Simulation summary

rock-salt ZrC in Fm-3m was studied in GGA-PBEsol, where its average volume per atom equals 13 Å^3/atom. In the lab, it shows a volume of 12.98 Å³/atom (298 K, diffraction). Within DFT-LDA, Li3InAs2Mo2O14 in P-1, #2 (remark: doubtful: it includes the strain energy of another functional's geometry) is found to have an E_f of -2.0 eV/atom. Within r2SCAN+D3(BJ), PbSn5C6 in P3m1, #156 is found to have an electron effective mass of 0.06 m0. NbTi3Si4 in Pm, #6 was studied in PET-MAD-S 1.6 (machine-learned potential), where its E_f equals -0.8 eV/atom. Sc2Sb2SeTe5 in Cm was studied in PBE+D3(BJ), where its average volume per atom equals 29 Å^3/atom. Within GGA-PBEsol, SnO2 in P6222 is found to have a theoretical density of 3.680 g/cc, an avg. NN distance rNN of 1.934 angstrom, an a of 5.980 angstrom, a length of lattice vector c of 6.588 angstrom and a shortest interatomic distance involving Sn of 1.934 angstrom. In experiments on SnO2 (P42/mnm), the density is 7 g/cm³ (288 to 298 K). Within GGA-PBEsol, CO2 in C2 (-1.5% biaxial strain in the (001) plane) (remark: doubtful) is found to have a hole effective mass (harmonic mean over directions) of 3.323 m0. Cu2NiSn in Pmmn was studied in SevenNet-0 (machine-learned potential), where its K0 equals 132 GPa. In2Ga3AlN6 in P3m1, #156 was studied in GGA-PBEsol (remark: without LO-TO splitting), where its highest phonon wavenumber at q = 0 (without LO–TO splitting) equals 778 1/cm. RuPdNi2Ge4 in Pm, #6 (+1.5% biaxial strain parallel to (001)) was studied in GGA-PBEsol, where its density of states within about 0.2 eV of the Fermi energy equals 0.374 states/eV per atom, its strain-induced change in total energy equals 4.426 meV/atom and its direction-averaged in-plane stress σip (positive for tension) equals 3.367 GPa. Within DFT-LDA, Heusler Co2FeSn in Fm-3m is found to have a maximum spin magnetic moment on a single atom of 2.695 μB. Si3C2Sn in P3m1, #156 (pressurized to 2 GPa) was studied in rev-vdW-DF2, where its density of states within about 0.2 eV of the Fermi energy equals 0.292 states/eV per atom. LaYAl2O6 in P4/mmm was studied in HSE06@PBE, where its calculated electronic band gap equals 4.9 eV. Within MACE-MPA-0 (machine-learned potential), YGa3InN5 in Imm2, #44 (remark: without LO-TO splitting) is found to have a highest phonon wavenumber at q = 0 (without LO–TO splitting) of 581 1/cm. Within PBE+D3(BJ), Au2WS4 in P-42m, #111 (under uniaxial strain of -1.5% in the [110] direction) (remark: doubtful) is found to have a static relative permittivity of 8. CdIn4As4Te in R3m was studied in r2SCAN meta-GGA, where its E_f equals -0.4 eV/atom. Cr4NbN5 in Immm, #71 (in the Ti4NbN5 lattice) was studied in r2SCAN+rVV10, where its magnetic moment per atom equals 1.1 μ_B/atom. CdZnS2 in R3m, #160 (under +3.38% shear between [11-20] and [1-100]) was studied in GGA-PBE, where its avg. NN distance rNN equals 2.405 angstrom, its shortest bond length from Zn to its first coordination sphere equals 2.345 angstrom and its distance from Zn to its farthest first-shell neighbor equals 2.442 angstrom. Within GGA-PBE, GeZr2TiO8 in P-4m2, #115 is found to have an E_f of -2.7 eV/atom. Within Tersoff (force field), GeSi5 in Cm, #8 (+2.4% biaxial strain parallel to (001)) is found to have a strain-induced change in total energy of 11.88 meV/atom and a direction-averaged in-plane stress σip (positive for tension) of 3.470 GPa. Within GGA-PBE, Na4LiF5 in I4/mmm, #139 (-2% biaxial strain parallel to (001)) is found to have an a of 3.207 angstrom, a length of lattice vector c of 23.07 angstrom, a theoretical density of 2.713 g/cc, an avg. NN distance rNN of 2.210 angstrom, a shortest bond length from Li to its first coordination sphere of 2.136 angstrom and a distance from Li to its farthest first-shell neighbor of 2.268 angstrom. Within GGA-PBE, PdAuSn8 in C222, #21 (remark: doubtful) is found to have a density of states within about 0.2 eV of the Fermi energy of 0.415 states/eV per atom. PbLi2Sn in Fm-3m, #225 was studied in GGA-PBE, where its a equals 7.021 angstrom, its theoretical density equals 6.522 g/cc, its avg. NN distance rNN equals 3.040 angstrom, its shortest bond length from Li to its first coordination sphere equals 3.040 angstrom and its distance from Li to its farthest first-shell neighbor equals 3.040 angstrom. A 2D form of InS (in-plane uniaxial ε = +0.8%, ⊥ shortest lattice translation) was studied in GGA-PBE, where its electron effective mass equals 0.24 m0. BaTiO3 in Pm-3m, #221 (in the SrTiO3 lattice) was studied in GGA-PBEsol (remark: without LO-TO splitting), where its highest phonon wavenumber at q = 0 (without LO–TO splitting) equals 518 1/cm. As measured, unstrained BaTiO3 (P4mm) has a highest zone-centre phonon of 515 cm⁻¹ (single crystal, Raman). Within MACE-MPA-0+D3(BJ) (machine-learned potential), GeC in P63/mmc, #194 (remark: without LO-TO splitting) is found to have a highest phonon wavenumber at q = 0 (without LO–TO splitting) of 737 1/cm. Ca2TiSnO6 in P4/mmm, #123 was studied in r2SCAN meta-GGA (remark: doubtful: it includes the strain energy of another functional's geometry), where its E_f equals -2.8 eV/atom. Sc4AlN5 in R-3m, #166 (+2% biaxial strain parallel to (0001)) was studied in GGA-PBE (remark: doubtful: the gap is so narrow that the bands may be crossed or inverted), where its calculated electronic band gap equals 0.1 eV. Within r2SCAN meta-GGA, GeScSbSe2Te2 in I-4m2, #119 (under uniaxial strain of +2.4% in the [001] direction) (remark: doubtful) is found to have a density of states within about 0.2 eV of the Fermi energy of 0.126 states/eV per atom. Sc3TaO7 in C2221, #20 was studied in revTPSS (remark: doubtful), where its hole effective mass (harmonic mean over directions) equals 1.896 m0. FeNiB2 in Imma was studied in revPBE, where its density of states within about 0.2 eV of the Fermi energy equals 0.416 states/eV per atom, its spin polarization near the Fermi level equals -41.43 % and its maximum spin magnetic moment on a single atom equals 0.824 μB. Within r2SCAN meta-GGA, Hf2WMoN4 in P4mm, #99 is found to have an average volume per atom of 11 Å^3/atom.